Computed values

Formula & Symmetry & Case & Theory & Remark & Result & experiment \\
\hline
Mg3In2O5F2 & I4/mmm & - & SevenNet-l3i5 (machine-learned potential) & - & lowest optical phonon at the zone centre (negative if imaginary) -246.7 cm⁻¹ & - \\
zinc-blende niobium mononitride & - & - & DFT (PBE) & - & volume 13.4 Å³ per atom & NbN (Fm-3m): volume = 10.52 Å³/atom (diffraction) \\
In3GaAl2Sb6 & Cm & -1.2% uniaxial strain along [100] & DFT (PBEsol) & - & longest distance from In to its first shell of neighbours 2.807 Å; mean transverse strain 0.303 % & - \\
Sr2TiSnO6 & P4/mmm & - & DFT (PBE) & - & energy of formation -2.64 eV per atom & - \\
WP (tungsten monophosphide) & P-6m2 & - & PET-MAD-S 1.6 (machine-learned potential) & - & bulk modulus 253 GPa & - \\
wurtzite beryllia & - & - & GW (G0W0@PBE) & - & calculated smallest direct gap 10.15 eV & band gap = 10.6 eV (wurtzite) \\
SiGe & P3m1 & P = 1 GPa & GFN1-xTB (tight binding) & - & volume 22.8 Å³ per atom & - \\
cubic perovskite lead metastannate & - & +2% strain along [001], no Poisson relaxation & vdW-DF-C09 & doubtful & hole mass (harmonic mean over directions) 1.553 m_e & - \\
Sc3Ni6Bi2Sb3 & Pmmn & - & DFT (PBE) & - & energy of formation -0.40 eV per atom & - \\
Pd3Ru2PtSi3 & Amm2 & - & WC & doubtful: it includes the strain energy of another functional's geometry & energy of formation -0.53 eV per atom & - \\
MnFePtNi & Pmmm & +3% biaxial strain in the (010) plane & WC & not the ground state & density of states within about 0.2 eV of the Fermi level 1.232 states/eV per atom; mean Fermi velocity 2.815 10⁵ m/s; spin polarisation near the Fermi level 30.70 %; largest spin moment on one atom 2.617 μB & - \\
HfZr3Si4 & Pmm2 & - & PET-OMAD-S (machine-learned potential) & - & volume 17.5 Å³ per atom & - \\